Calculated properties

[DFT-PBE] ordered Al0.75Sc0.125In0.125N (space group R-3m, no. 166): cell length a = 2.978 angstrom, lattice parameter c = 58.67 angstrom, mass density = 4.794 g/cm^3, ⟨d_NN⟩ = 2.086 angstrom, minimum first-shell coordination distance d_min of Al = 2.048 angstrom, maximum distance from Al to its first-shell neighbors = 2.082 angstrom
[DFT-PBEsol] t-hafnium oxide, uniaxially strained by +2% along [001], zero transverse strain: ⟨d_NN⟩ = 2.051 angstrom, minimum first-shell coordination distance d_min of O = 2.051 angstrom, maximum distance from O to its first-shell neighbors = 2.051 angstrom
[MACE-MPA-0 (machine-learned potential)] Sn2Hg2Mn (space group Fmmm, no. 69): lowest q = 0 optical phonon frequency ν_opt (minus sign if imaginary) = 24.21 cm-1
[PET-OMAD-S (machine-learned potential)] paraelectric LiNbO3 (space group R-3c), -3% biaxial strain in the (0001) plane: strain-induced change in total energy = 16.72 meV atom⁻¹, direction-averaged in-plane stress σ_ip (positive for tension) = -8.820 GPa
[DFT-PBEsol] NbTa5C3 (space group Cm, no. 8): DOS within ~0.2 eV of E_F = 0.242 states/eV per atom
[DFT-PBE] LiF2H (space group R-3m, no. 166), +1% (0001) biaxial strain: strain-induced change in total energy = -0.006 meV atom⁻¹, direction-averaged in-plane stress σ_ip (positive for tension) = 0.786 GPa
[PET-OMat-S (machine-learned potential)] Ag2NbZr (space group Amm2, no. 38): G_H = 35.75 GPa, Hill Young's modulus E_H = 97.50 GPa, ν_VRH = 0.364, longitudinal acoustic velocity (polycrystalline average) = 4.352 km s⁻¹, polycrystalline transverse sound velocity = 2.014 km s⁻¹, Debye characteristic temperature from elastic data = 253.8 K
[optB88-vdW] InTe (indium monotelluride) (space group C2/m, no. 12): V/N = 34 Å^3/atom [measured: InTe (Fm-3m): volume 29.22 Å³/atom (diffraction)]
[WC] Al2FeLaO6 (space group I-42m, no. 121) (remark: not the ground state): electron effective mass = 2.03 m0
[DFT (r2SCAN)] Mg2ZnO3 (space group C2/m): V/N = 9 Å^3/atom
[DFT-PBE] Na3In (space group I4/mmm): V/N = 30 Å^3/atom
[PET-OMat-S+D3(BJ) (machine-learned potential)] ordered GaTe0.5Se0.25S0.25 (space group P3m1, no. 156): ΔE_f = -0.4 eV atom⁻¹
[HSE06@PBE] Y2Mg3As4 (space group P-43m, no. 215): theoretical energy gap = 2.0 eV
[PET-OMat-S (machine-learned potential)] MnCd4S5 (space group R3m, no. 160), -1% (0001) biaxial strain: V/N = 25 Å^3/atom
[DFT (LDA)] Ga8Se5S3 (space group P3m1): theoretical energy gap = 0.9 eV
[DFT-PBEsol] cotunnite-type barium hydride, -1.2% strain applied along the [100] axis: V/N = 17 Å^3/atom [measured: unstrained BaH2 (Pnma): volume 18.54 Å³/atom (diffraction)]
[LAK] ordered TiGa0.5Al0.5 (space group Pmmm, no. 47), +2% biaxial strain in (001), no Poisson relaxation: DOS within ~0.2 eV of E_F = 0.706 states/eV per atom
[DFT-PBE] ordered CuIn0.5Ga0.5O2 (space group P-3m1, no. 164), -2.4% (0001) biaxial strain: V/N = 12 Å^3/atom
[DFT-PBE] Ti2CuAl (space group Cmmm), +2.4% uniaxial strain along [100]: V/N = 15 Å^3/atom
[RPBE+SOC] GeSb (germanium antimonide) (space group Fm-3m, no. 225), +3% biaxial strain in (001), no Poisson relaxation: mean Fermi speed = 13.05 10⁵ m/s
[DFT-PBE] ordered W0.75Mo0.25 (space group R-3m, no. 166), +1.2% (11-20) biaxial strain: DOS within ~0.2 eV of E_F = 0.498 states/eV per atom, mean Fermi speed = 7.419 10⁵ m/s, strain-induced change in total energy = 6.940 meV atom⁻¹, direction-averaged in-plane stress σ_ip (positive for tension) = 5.812 GPa
[DFT-PBE] ordered SrTi0.5Hf0.5O3 (space group Amm2, no. 38), +2% (001) biaxial strain: strain-induced change in total energy = 9.405 meV atom⁻¹, direction-averaged in-plane stress σ_ip (positive for tension) = 5.659 GPa
[DFT-PBE] Pb2SSe (space group R-3m), +1.5% biaxial strain in the (0001) plane: strain-induced change in total energy = 2.826 meV atom⁻¹, direction-averaged in-plane stress σ_ip (positive for tension) = 1.089 GPa
[PET-OMat-S (machine-learned potential)] Co3PdSi8 (space group C2/m): G_H = 43.24 GPa, Hill Young's modulus E_H = 117.9 GPa
[DFT (LDA)] Pd2CoRuSi8 (space group P2/m, no. 10): ΔE_f = -0.4 eV atom⁻¹
[DFT (LDA)] GaIn5N6 (space group P31m, no. 157), +1% strain applied along the [1-100] axis: V/N = 14 Å^3/atom
[DFT (LDA)] ordered In0.5Ga0.5Sb (space group C222, no. 21): V/N = 24 Å^3/atom
[DFT-PBE] ordered Ta0.25Nb0.75C (space group P-6m2, no. 187), +0.8% (0001) biaxial strain: V/N = 13 Å^3/atom
[revTPSS] ordered Sn0.5Ge0.5 (space group C2/m, no. 12): V/N = 22 Å^3/atom
[DFT-PBE] IrAg (space group P-6m2): V/N = 16 Å^3/atom
[TPSS] ordered AgTa0.5Nb0.5O3 (space group R-3, no. 148) (remark: doubtful: it includes the strain energy of another functional's geometry): ΔE_f = -1.9 eV atom⁻¹
[HSE06@PBE] Sn4S5Se3 (space group Cm), -3% biaxial strain in the (100) plane: theoretical energy gap = 0.8 eV [measured: unstrained SnS1.25Se0.75 (alloy, P-3m1): optical gap 1.71 eV (300 K, piezoreflectance)]